DFT-PBEsol gives tetragonal Cs$_{3}$Ag$_{2}$Cl$_{2}$Br$_{3}$ (No. 139) (+2% uniaxial strain along [110]) (remark: without LO-TO splitting) a maximum zone-center phonon frequency (no LO-TO splitting) of 196 cm^-1.

HSE06+D3(BJ) predicts that hexagonal CuCN (No. 183) (on the lattice of AuCN) has a computed energy band gap of 2.59 eV.

r2SCAN+D3(BJ)-ATM gives KCd2InTe2Se2 (Fmm2) an electron effective mass m* of 0.14 mₑ.

r2SCAN+D3(BJ) gives kesterite Cu$_{2}$ZnSnSe$_{4}$ (+3% shear strain between [110] and [001]) a strain energy of 2.415 meV per atom and a τ$_{shear}$ of 1.135 GPa.

hybrid DFT (HSE06) predicts that trigonal CsAgHfF$_{6}$ (No. 149) (+2.25% shear strain between [1-100] and [11-20]) has a wavenumber of the lowest-lying optical phonon at the Brillouin zone centre (negative if imaginary) of 33.87 cm^-1.

DFT-PBEsol predicts that rhombohedral Cd$_{2}$Mg$_{2}$S$_{3}$Te (No. 160) (remark: doubtful: the gap is so narrow that the bands may be inverted) has a hole conductivity effective mass (directional harmonic mean) of 0.248 mₑ.

vdW-DF-cx predicts that Cd2HgS2Te (P3m1) has an atomic volume of 28.3 Å³/atom.

hybrid DFT (HSE06) gives rhombohedral Ta$_{2}$MoN$_{3}$ (No. 155) a wavenumber of the lowest-lying optical phonon at the Brillouin zone centre (negative if imaginary) of 182.4 cm^-1.

DFT (r2SCAN) gives cubic MgLaRh$_{4}$ (No. 216) an atomic volume of 17.6 Å³/atom.

DFT (r2SCAN) predicts that tetragonal Ta$_{2}$Nb$_{2}$Ru (No. 139) has an average DOS within approximately ±0.4 eV of the Fermi level of 0.596 states/eV per atom.

N12 gives GaAl2N2As (P21) an atomic volume of 13.4 Å³/atom.

DFT (r2SCAN) predicts that Ca2SnSeS2 (C2) has a mass density of 3.815 g/cm^3, a ⟨d$_{NN}$⟩ of 2.866 Å, a lattice parameter along the a axis of 7.128 Å, a lattice constant b of 12.43 Å, a cell length c of 7.129 Å and a conventional unit-cell parameter β of 109.5 deg.

DFT (r2SCAN) gives orthorhombic Fe$_{4}$BiAs (No. 74) (remark: without LO-TO splitting) a maximum zone-center phonon frequency (no LO-TO splitting) of 294 cm^-1.

DFT (r2SCAN) predicts that orthorhombic Sr$_{4}$Au$_{6}$GaSi (No. 42) has a computed energy band gap of 0.00 eV.

DFT-PBEsol predicts that SrZnCdF6 (P312) (+2% biaxial strain in the (0001) plane, other dimensions held) has a static dielectric constant of 7.9.

LAK gives AlPdBaSi₂ (I4mm) a formation energy from the elements of -0.34 eV per atom.

DFT-PBEsol predicts that monoclinic NaCl$_{2}$ (No. 12) has an average distance from the Na site to its 9 nearest neighbors of 3.120 Å.

mBEEF gives YNbN2 (P63/mmc) (+1.5% biaxial strain in the (0001) plane) an atomic volume of 12.4 Å³/atom.

hybrid DFT (HSE06) predicts that tetragonal AgIn$_{2}$PSe$_{2}$ (No. 119) (-1% biaxial strain in the (001) plane) has a computed smallest direct gap of 0.881 eV, a strain energy of 1.106 meV per atom and an average in-plane normal stress (+ tensile, − compressive) of -0.650 GPa.

PET-MAD-S 1.6+D3(BJ) (machine-learned potential) gives monoclinic CsK$_{3}$RbF$_{5}$ (No. 8) a G$_{Hill}$ of 15.01 GPa, an E$_{Hill}$ of 39.11 GPa, an ω$_{max}$(Γ) of the simulation cell of 263.4 cm^-1, a ΔH$_{mix}$ relative to CsRb$_{4}$F$_{5}$ (C2/m) and CsK$_{4}$F$_{5}$ (C2/m) of 1.898 meV per atom, a Poisson's ratio (Voigt–Reuss–Hill average) of 0.303 and a longitudinal acoustic velocity (polycrystalline average) of 3.920 km s⁻¹.

hybrid DFT (HSE06) predicts that rhombohedral BiInO$_{3}$ (No. 148) has a computed energy band gap of 2.85 eV.

DFT-PBEsol gives Co3NiSi8 (Pm-3m) (+1.5% biaxial strain in the (110) plane) a computed energy band gap of 0.00 eV.

Experiment gives unstrained TiRh3 (Pm-3m) a volume of 13.96 Å³/atom (diffraction). rSCAN predicts that cubic TiRh$_{3}$ (No. 221) (-1.5% uniaxial strain along [001]) has an atomic volume of 13.9 Å³/atom.

DFT-PBEsol predicts that Cd3ZnTe3S (Pmm2) has a formation energy from the elements of -0.42 eV per atom.

PET-MAD-S 1.6 (machine-learned potential) gives orthorhombic Cd$_{2}$Hg$_{2}$S$_{3}$Se (No. 25) (remark: without LO-TO splitting) a maximum zone-center phonon frequency (no LO-TO splitting) of 264 cm^-1.

DFT-PBEsol predicts that trigonal AuGa$_{4}$AlSb$_{6}$ (No. 156) has a formation energy from the elements of -0.06 eV per atom.

DFT (LDA) gives orthorhombic HfV$_{3}$N$_{4}$ (No. 25) an average DOS within approximately ±0.2 eV of the Fermi level of 0.542 states/eV per atom.

TASK gives Na3MnH6 (R-3) (-2.4% biaxial strain in the (11-20) plane) a largest atomic spin magnetic moment of 3.687 Bohr magnetons.

DFT (LDA) predicts that monoclinic ordered Sn$_{0.25}$Si$_{0.375}$Ge$_{0.375}$ (No. 6) has a longitudinal acoustic velocity (polycrystalline average) of 5.306 km s⁻¹, a polycrystalline transverse sound velocity of 3.167 km s⁻¹ and a Debye temperature from elastic constants of 364.2 K.

DFT (r2SCAN) predicts that rhombohedral HgAl$_{4}$Sb$_{4}$S (No. 160) has a hole conductivity effective mass (directional harmonic mean) of 0.208 mₑ.

When Sb2S3 (Pnma) is measured, the volume is 24.30 Å³/atom (diffraction). HSE06+D3 gives trigonal Sb$_{2}$S$_{3}$ (No. 164) an atomic volume of 24.8 Å³/atom.

When unstrained Sr2RuH6 (Fm-3m) is measured, the volume is 12.19 Å³/atom (diffraction). DFT-PBEsol predicts that cubic Sr$_{2}$RuH$_{6}$ (No. 225) (+2% biaxial strain in the (001) plane) has an atomic volume of 12.2 Å³/atom.